Computed values

Formula	Space group	System	experimental value	Theory	Remark	Result
Ba3Ge2N2	P21/m	-	-	r2SCAN + SOC	The undoped crystal's own electrons and holes change the coefficient by 10 μV/K or more up to 10²¹ per cm³ at 300 K, up to 10²¹ at 600 K and up to 10²¹ at 900 K, and the second set's often at heavier doping and lower temperature too. Those values, of which some even have their sign reversed, hang on the overlap, and on giving electrons and holes the same relaxation time. r2SCAN can close a real gap. HSE06 gives these bands no gap	undoped electrical conductivity over relaxation time along the best-conducting direction at room temperature 230 ×10¹⁸ per Ω m s; undoped electrical conductivity over relaxation time along the best-conducting direction at 600 K 220 ×10¹⁸ per Ω m s; undoped electrical conductivity over relaxation time along the best-conducting direction at 900 K 220 ×10¹⁸ per Ω m s; second-highest principal conductivity over scattering time at room temperature without doping 8.2 ×10¹⁸ per Ω m s; second-highest principal conductivity over scattering time at 600 K without doping 8.1 ×10¹⁸ per Ω m s; second-highest principal conductivity over scattering time at 900 K without doping 8.0 ×10¹⁸ per Ω m s
LaAlGe	I41md	-	highest zone-centre phonon 353 cm⁻¹ (body-centred tetragonal, single crystal, 300 K, polarised Raman)	DFT (r2SCAN)	without LO-TO splitting	highest Γ-point phonon frequency 353 cm⁻¹
tetragonal Al2MoO6	P42/mnm	absolute temperature 300 K	-	DFT (r2SCAN)	-	wavenumber below which vibrational modes carry 50% of the heat current 107 cm⁻¹; wavenumber below which vibrational modes carry 90% of the heat current 283 cm⁻¹
Li2Ba3V2O7Cl4	C2/m	-	-	DFT (r2SCAN)	without LO-TO splitting	highest Γ-point phonon frequency 951 cm⁻¹
schafarzikite-type NiSb2O4	-	-	-	r2SCAN+U	-	mean force-constant self-term for Ni 200 N/m; mean force-constant self-term for Sb 328 N/m; mean force-constant self-term for O 203 N/m
corundum-type In2O3	R-3c	absolute temperature 300 K	-	DFT (r2SCAN)	-	wavenumber below which vibrational modes carry 50% of the heat current 58 cm⁻¹; wavenumber below which vibrational modes carry 90% of the heat current 162 cm⁻¹
hexagonal HfBe5	P6/mmm	-	-	HSE06 + SOC	-	intrinsic a-axis conductivity per unit relaxation time (σa/τ) at room temperature 330 ×10¹⁸ per Ω m s; intrinsic a-axis conductivity per unit relaxation time (σa/τ) at T = 600 K 330 ×10¹⁸ per Ω m s; intrinsic a-axis conductivity per unit relaxation time (σa/τ) at T = 900 K 330 ×10¹⁸ per Ω m s; c-axis electrical conductivity per relaxation time σ/τ of the undoped material at room temperature 310 ×10¹⁸ per Ω m s; c-axis electrical conductivity per relaxation time σ/τ of the undoped material at 600 K 320 ×10¹⁸ per Ω m s; c-axis electrical conductivity per relaxation time σ/τ of the undoped material at 900 K 320 ×10¹⁸ per Ω m s
monoclinic Ba2LaMoO6	C2/m	-	-	hybrid DFT (HSE06)	-	ε_inf 4.56; refractive index 2.14; linear birefringence 0.031; reflectance in the transparent region below the gap 0.131; electronic polarizability 20.7 Å³ per formula unit
orthorhombic InGaP2S8	P222	-	-	r2SCAN+rVV10	without LO-TO splitting	highest Γ-point phonon frequency 561 cm⁻¹
SrGaAlTe4	P4/nbm	-	-	r2SCAN+rVV10 and r2SCAN	-	position of the strongest infrared absorption band 287 cm⁻¹; intensity of the strongest IR band 467 km/mol; IR intensity summed over all modes 1733 km/mol; wavenumber of the highest-lying longitudinal polar phonon 352 cm⁻¹
orthorhombic CaSn4Te5	Immm	mobile holes (h⁺)	-	r2SCAN + SOC	The undoped crystal's own electrons and holes change the coefficient by 10 μV/K or more up to 10¹⁸ per cm³ at 600 K and up to 10¹⁹ at 900 K, and the second set's often at heavier doping and lower temperature too. Those values hang on the gap, and on giving electrons and holes the same relaxation time. r2SCAN usually makes a gap too narrow. HSE06 gives these bands a gap of 0.40 eV	absolute Seebeck coefficient S(T = 300 K) at doping level N = 1e+18 cm⁻³ 229 μV K⁻¹; absolute Seebeck coefficient S(T = 300 K) at doping level N = 1e+19 cm⁻³ 94 μV K⁻¹; absolute Seebeck coefficient S(T = 300 K) at doping level N = 1e+20 cm⁻³ 84 μV K⁻¹; absolute Seebeck coefficient S(T = 300 K) at doping level N = 1e+21 cm⁻³ 26 μV K⁻¹
CaF2	Fm-3m	electrons	-	HSE06 + SOC	-	absolute Seebeck coefficient S(T = 600 K) at doping level N = 1e+18 cm⁻³ -508 μV K⁻¹; absolute Seebeck coefficient S(T = 600 K) at doping level N = 1e+19 cm⁻³ -312 μV K⁻¹; absolute Seebeck coefficient S(T = 600 K) at doping level N = 1e+20 cm⁻³ -134 μV K⁻¹